Ga₃Co₂Mn (space group No. 123) / HSEsol (remark: doubtful: the cell isn't fully relaxed) / calculated electronic band gap: 0.00 eV
AgHgPSe4 (space group Pc) / PBEsol+D3(BJ) (remark: doubtful: it includes the strain energy of another functional's geometry) / formation enthalpy: -0.05 eV atom⁻¹
rubidium zinc chloride (Rb₂ZnCl₄) (space group No. 139) / r2SCAN / cell volume per atom: 28.4 Å³ per atom; vs measured: Rb2ZnCl4 (Pnma): volume 30.66 Å³/atom (diffraction)
Ti₂HfN₂ (space group No. 71), 5 GPa / vdW-DF3-opt2 / cell volume per atom: 11.9 Å³ per atom
Rh₂PtNi₅ (space group No. 139) / PBEsol / formation enthalpy: 0.03 eV atom⁻¹
Zn₄Li₅ (space group No. 164) / HSE06 / calculated electronic band gap: 0.00 eV
Sc₂O (space group No. 141) / r2SCAN / phonon-induced electrical resistivity parallel to the basal plane at room temperature: 63.91 μΩ·cm / c-axis ρe-ph at room temperature: 40.09 μΩ·cm / e-ph coupling constant: 0.277 / electron mean free path at room temperature: 5.154 nm
AlZn3 (space group R-3m) / PET-OMat-S (machine-learned potential) / cell volume per atom: 15.5 Å³ per atom